Calculated properties

At the DFT-HSE06 level, trigonal Mn₃Ti₉CN₂ (P-3m1, no. 164) shows a volume of 14.2 Å³ per atom.
At the MACE-MPA-0 (machine-learned potential) level, orthorhombic RhCr (Amm2, no. 38) shows a volume of 13.1 Å³ per atom.
In experiments on NaIO3 (Pna21), the volume is 14.94 Å³/atom (diffraction). According to PET-OMat-S (machine-learned potential), cubic NaIO₃ (Pm-3m, no. 221) has a volume of 14.3 Å³ per atom.
At the DFT-HSE06 level, Sc3SiS2 (Immm) (+1% biaxial strain in the (001) plane) shows a volume of 18.8 Å³ per atom.
According to DFT-r2SCAN, rhombohedral Hg₃Zn₄Se₃Te₄ (R3m, no. 160) has a volume of 28.9 Å³ per atom.
In experiments on GaNb4S8 (F-43m), the volume is 19.14 Å³/atom (293 K, diffraction). At the GFN1-xTB (tight binding) level, lacunar spinel GaNb₄S₈ shows a volume of 17.6 Å³ per atom.
In experiments on VTe2 (C2/m), the volume is 24.47 Å³/atom (diffraction). At the r2SCAN+rVV10 level, 1T-VTe₂ (P-3m1, no. 164) shows a volume of 26.0 Å³ per atom.
According to rev-vdW-DF2, monoclinic MnPSe₄ (C2/m, no. 12) has a volume of 20.9 Å³ per atom.